BaCd₂Sb₂ [P3̄m1] by r²SCAN+rVV10, averaged at 300 K → mean hole mass 0.29 mₑ
MgTeCl₆ [P3̄1m] by r²SCAN+rVV10 → formation energy -1.3 eV per atom
Th2COCl2 [P-4m2], temperature: 300 by r²SCAN → share of the heat-carrying phonons' scattering that is by four-phonon collisions at 300 K by the Boltzmann equation in r2SCAN 11 %, free path beyond which half of the heat is carried at 300 K by the Boltzmann equation in r2SCAN 12.0 nm
LiInS₂ [Cmmm] by GGA-PBEsol → volume 24 Å³ per atom [observed: LiInS2 (Pna21): volume 22.43 Å³/atom (diffraction)]
YS₂F [Cmmm] by r²SCAN+rVV10 → formation energy -2.1 eV per atom
CdGaPS [Cc] by HSE → computed least direct gap 2.09 eV, density 4.46 g/cm³, energy above competing phases 84 meV/atom
CeZr₂O₆ [Pca2₁] by r²SCAN → static dielectric constant 30
ThCl₂ [R3̄m] by r²SCAN, for the best-conducting or the mean polarisation → energy of the lowest plasmon for the best-conducting or the mean polarisation 2.53 eV
Ga₂ICl₇ [C2], element: I by r²SCAN+D4 with spin-orbit coupling → field gradient Vzz at I 199.46 10²¹ V/m², asymmetry η of the gradient at I 0.01, quadrupole coupling of ¹²⁷I 3318.1 MHz, frequency of ¹²⁷I's highest NQR line 995.4 MHz
Na₂TlAlTe₄ [I4̄2m] by r²SCAN+rVV10 → energy above competing phases 53 meV/atom
YNi2Ge2 [I4/mmm] by r²SCAN → highest vibration at Γ, without the longitudinal shift 261 cm⁻¹, lowest optical vibration 73 cm⁻¹, frequency of Y in step with its own copies 127 cm⁻¹
RbNaSn₂P₂ [P6̄m2] by optB88-vdW → formation energy -0.4 eV per atom